Simulation summary

Task: estimate the DFT-r2SCAN result for tetragonal EuPd₂Sn₂ intermetallic (P4/nmm).
Answer: largest atomic moment 6.86 μB, magnetisation 0.00 T, size of the spin polarisation at Fermi level 0.0 % and lead of parallel spins over the best other order -5 meV per magnetic atom

Task: estimate the r2SCAN+U result for β-sodium ferrite.
Answer: largest atomic moment 3.70 μB, magnetisation 0.00 T and lead of parallel spins over the best other order -281.6 meV per magnetic atom
In the lab, it shows an ordered moment of 4.2 μB (β, for Fe, 290 K). In the lab, NaFeO2 (R-3m) shows a saturation moment per atom of 1.25 μB (in a saturating field, pulsed-field magnetization to 25 T).

Q: What does PBE0 give for tetragonal cesium iron oxide (CsFeO₂) (I-42d)?
A: The largest atomic moment is 3.71 μB, the magnetisation is 0.00 T and the lead of parallel spins over the best other order is -333 meV per magnetic atom.
Experiment gives CsFeO2 (Pbca) an ordered moment of 3.9 μB (for Fe, neutron powder diffraction).

Q: What does r2SCAN+U give for monoclinic calcium chromium fluoride (CaCr₂F₁₀) (C2)?
A: The largest atomic moment is 1.56 μB, the magnetisation is 0.00 T and the lead of parallel spins over the best other order is -5 meV per magnetic atom.